Simulation summary

Task: estimate the SevenNet-l3i5 (machine-learned potential) result for ordered Hf₀.₅Ti₀.₅WMo [Imm2] (+2% equibiaxial strain in (001)).
Answer: volume 18.1 Å³ per atom

Q: What does PBE give for Pt₂AgCu₃ [Pm] (in the Ni₂AgCu₃ lattice)?
A: The density of states within about 0.2 eV of the Fermi level is 0.321 states/eV per atom.

Task: estimate the rev-vdW-DF2 result for TiCoGa₅ [P4/mmm].
Answer: density of states within about 0.2 eV of the Fermi level 0.416 states/eV per atom

Q: What does GW (G₀W₀@PBE) give for ordered In₀.₅Al₀.₅P₀.₅As₀.₅ [R3m]?
A: The calculated smallest direct gap is 1.988 eV.

Q: What does LDA give for PdTeSe [P3m1] (+3% biaxial strain in the (0001) plane)?
A: The density of states within about 0.2 eV of the Fermi level is 0.452 states/eV per atom.

Task: estimate the PBEsol result for Ir₂Cu [I4/mcm] (-1% equibiaxial strain in (001)).
Answer: density of states within about 0.2 eV of the Fermi level 1.499 states/eV per atom, energy relative to the unstrained cell 3.092 meV/atom and mean in-plane stress, positive in tension -3.275 GPa

Task: estimate the PBEsol result for cubic perovskite CaFeO3 [Pm-3m].
Answer: calculated band gap 0.00 eV

Q: What does SCAN give for NiAs-type CrSb [P63/mmc] (no spin) (remark: doubtful: it includes the strain energy of another functional's geometry)?
A: The energy relative to the ferromagnetic start is 995.2 meV per Cr atom.

Task: estimate the SCAN result for bct Sn [I4/mmm].
Answer: volume 26.9 Å³ per atom
In the lab, Sn (I4/mmm) shows a volume of 29.51 Å³/atom (diffraction).

Task: estimate the PBE result for a sheet of Hf2TiS3Se3 (+1% biaxial strain in its plane).
Answer: mean distance to the nearest neighbour 2.530 Å, height between the outermost atoms 2.961 Å, shortest distance from Ti to its first shell of neighbours 2.480 Å and longest distance from Ti to its first shell of neighbours 2.594 Å

Q: What does MEAM (force field) give for Ti₂Ni [Fd3̄m] (uniaxial strain ε = +2.4% along [001])?
A: The volume is 15.2 Å³ per atom.
Experiment gives unstrained Ti2Ni (Fd-3m) a volume of 15.11 Å³/atom (diffraction).

Q: What does PET-OMat-S (machine-learned potential) give for In₇PAs₆ [R3]?
A: The shear modulus (Hill average) is 26.69 GPa, the Young's modulus (Hill average) is 67.81 GPa, the elastic constant C11 is 90.43 GPa, the elastic constant C12 is 31.39 GPa, the elastic constant C13 is 25.69 GPa and the elastic constant C33 is 96.22 GPa.